First-principles data

## Ce<sub>2</sub>O<sub>3</sub> (P-3m1)
BEEF-vdW results
mean atomic volume: 16.2 Å³ per atom
experimental value: Ce2O3 (P321): volume 15.80 Å³/atom (diffraction)